* SnSi7 (tin silicide) [P-4m2, No. 115]: PBEsol Θ_D (elastic) 494.6 K
* La2ScGaO6 (lanthanum scandium gallium oxide) [P4/mmm, No. 123]: PBE CBM effective mass 0.71 mₑ
* LaBiAl2O6 [P-3m1]: HSE06@PBE calculated lowest direct bandgap 3.853 eV
* MgZn2S2Se [P3m1, No. 156], at 1 GPa: PBE volume change -1.595 %
* MoVS2Se2 [P-6m2, No. 187], -1.5% equibiaxial strain in (0001): PBE+D3(BJ) volume 18 Å3/atom
* SnSiO4 [Cmmm], -2% biaxial strain in the (001) plane: PBEsol calculated lowest direct bandgap 2.410 eV
* NbWSe3Te [P3m1, No. 156], +2.25% biaxial strain parallel to (0001), zero out-of-plane strain: optB88-vdW D(E) averaged from about 0.2 eV below to about 0.2 eV above E_F 0.573 states/eV per atom
* Zr4S7Se [R3m, No. 160]: PBE0@PBE calculated lowest direct bandgap 1.968 eV
* Sn2SSe, free-standing 2D crystal: PBEsol EA 3.5 eV
* intermetallic Mg2Er3Cr13 [R-3m, No. 166]: PBE volume 15 Å3/atom
* HfSiO4 [I-4m2]: HSE06@PBE calculated lowest direct bandgap 5.861 eV
* gamma-Zn3P2O8 [P21/c], +1% uniaxial strain along [010]: PBEsol maximum distance from Zn to its first-shell neighbors 2.248 Å, avg. transverse strain ε_T -0.322 %
* Zr5TiN6 (zirconium titanium nitride) [C2/m, No. 12]: PW91 D(E) averaged from about 0.4 eV below to about 0.4 eV above E_F 0.365 states/eV per atom
* intermetallic Au5Sn [R32, No. 155]: PBEsol D(E) averaged from about 0.2 eV below to about 0.2 eV above E_F 0.276 states/eV per atom
* CdSbSnI [Pmmn, No. 59], at 0.5 GPa: PBE+D3(BJ) lattice parameter a 4.200 Å, unit-cell parameter b 4.275 Å, lattice parameter c 13.17 Å, volumetric mass density 6.739 g/cm³, average nearest-neighbor distance ⟨d_NN⟩ 3.057 Å, distance from tin to the closest atom in its first coordination shell 3.089 Å
* CrAs [P63/mmc]: MACE-MPA-0 (machine-learned potential) ΔE_f -0.2 eV per atom
* SnGe (tin germanide) [P6_3/mmc, No. 194], at 4 GPa: PBEsol (remark: doubtful) average v_F 11.02 10⁵ m/s
* GeSi2C2Sn [Imm2, No. 44]: PBEsol lattice parameter a 3.110 Å, unit-cell parameter b 11.40 Å, lattice parameter c 4.980 Å, volumetric mass density 5.106 g/cm³, average nearest-neighbor distance ⟨d_NN⟩ 2.043 Å, distance from germanium to the closest atom in its first coordination shell 2.451 Å
* Ta3S2 (tantalum sulfide) [Aem2, No. 39]: PBE lattice parameter a 7.525 Å, unit-cell parameter b 17.39 Å, lattice parameter c 5.647 Å, volumetric mass density 10.91 g/cm³, average nearest-neighbor distance ⟨d_NN⟩ 2.489 Å, distance from sulfur to the closest atom in its first coordination shell 2.446 Å [expt.: a = 7.478, b = 17.222, c = 5.605 Å (diffraction, on the paper's own axes)]
* AlB3N2P2 [P3m1, No. 156]: LDA volume 10 Å3/atom
* KNaGe7 (potassium sodium germanide) [P3m1, No. 156]: PET-OMat-S (machine-learned potential) elastic constant C44 13.07 GPa
* CdZn7S6Te2 [P3m1]: LDA (remark: doubtful: it includes the strain energy of another functional's geometry) ΔE_f -0.7 eV per atom
* sylvanite AuAgTe4, ε_[010] = -0.75%, uniaxial: r2SCAN lattice parameter a 9.031 Å, unit-cell parameter b 4.583 Å, lattice parameter c 10.27 Å, volumetric mass density 7.692 g/cm³, average nearest-neighbor distance ⟨d_NN⟩ 2.711 Å, distance from tellurium to the closest atom in its first coordination shell 2.685 Å [expt.: AuAgTe4 (P2/c): b = 4.478 Å (X-ray structure refinement, on the paper's own axes); unstrained AuAgTe4 (sylvanite, P2/c): density 8.161 g/cm³]
* HfSi3O8 [C2/m, No. 12]: PBEsol CBM effective mass 0.84 mₑ
* ScIn3N4 (scandium indium nitride) [Pm-3m, No. 221], ε_[111] = +1.2%, uniaxial: PET-MAD-S 1.6 (machine-learned potential) wavenumber of the lowest-lying optical phonon at the Brillouin zone centre (negative if imaginary) 127.4 1/cm
* hexagonal Li3Sb [P6_3/mmc, No. 194]: rSCAN harmonic mean of the directional hole effective masses 0.454 mₑ
* intermetallic MgAgZn2 [Fm-3m, No. 225], at 12 GPa: PBEsol volume 14 Å3/atom
* Si6CGe5 [P3m1, No. 156], -1.5% equibiaxial strain in (0001): LDA calculated E_g 0.0 eV
* AuAlC2O6 [R-3, No. 148]: LDA ΔE_f -1.7 eV per atom
* AuH [P63mc]: PBEsol (remark: doubtful) average nearest-neighbor distance ⟨d_NN⟩ 1.856 Å
* CdZnSe2 (cadmium zinc selenide) [R-3m, No. 166]: PBEsol volumetric mass density 6.885 g/cm³, average nearest-neighbor distance ⟨d_NN⟩ 2.690 Å, lattice parameter a 3.842 Å, lattice parameter c 19.00 Å, average nearest-neighbor distance at the 6-coordinate Cd site 2.802 Å
* tetragonal PbTiO3 [P4mm], +1.6% uniaxial strain along [110]: PBEsol (remark: doubtful) CBM effective mass 0.79 mₑ